| Formula | Symmetry | System | experimental value | Theory | Calculated band-gap energy [eV] |
|---|---|---|---|---|---|
| monoclinic CdN3 | P21/c, monoclinic | - | - | HSE06+D3 | 2.31 |
| trigonal MnCs2F6 | P-3m1, trigonal | ε_biax = -1% in the (0001) plane | - | LDA | 2.17 |
| orthorhombic InSb | Cmcm, orthorhombic | ε_biax = +1% in the (100) plane | unstrained InSb (ZnS type, F-43m): band gap = 0.17 eV (298 K) | MS-PBEl | 0.00 |
| monoclinic C4H4As8 | P21/c, monoclinic | - | - | DD-RSH-CAM | 0.76 |
| tetragonal PtPd2Co2 | I4mm, tetragonal | - | - | HSE06 | 0.00 |
| ZrMg2Ga | I4/mmm | on the lattice of ZrIn2Ga | - | HISS+SOC | 0.00 |
| rhombohedral ordered SnCdSe0.5Te1.5 | R-3m, rhombohedral | keeping the Sn2Hg2SeTe3 lattice | - | PBEsol | 0.00 |
| ThSi2-type YSi2 | I41/amd | +3.6% biaxial strain in the (001) plane | unstrained YSi2 (phase not stated): band gap = 0 eV (metallic, no gap) | HSE06 | 0.00 |
| orthorhombic InV5 | Cmmm, orthorhombic | - | - | r²SCAN | 0.00 |
| orthorhombic ordered In0.75Ga0.25As0.5Sb0.5 | Fmm2, orthorhombic | ε_biax = -0.75% in the (001) plane | - | LDA | 0.00 |
| filled beta-cristobalite-type TaCsN2 | - | - | band gap = 2.2 eV (powder, diffuse reflectance) | r2SCAN0 | 4.04 |
| tetragonal Ni5Sc4Y | P4/mmm, tetragonal | keeping the YSc4Ir5 lattice | - | r²SCAN | 0.00 |
| monoclinic Co7RuTa4 | P2/m, monoclinic | ε_biax = +2.4% in the (001) plane | - | GAM | 0.00 |
| trigonal Ga2B4N5As | P3m1, trigonal | keeping the Ga2B4N5P lattice | - | HISS | 0.00 |
| tetragonal ordered RhPdSb0.5As0.5 | P4mm, tetragonal | -1% strain applied along the [110] axis | - | HSE06 | 0.00 |
| tetragonal Rb2TeCl4Br2 | I4/mmm, tetragonal | keeping the Cs2TeCl4Br2 lattice | - | PBEsol | 2.16 |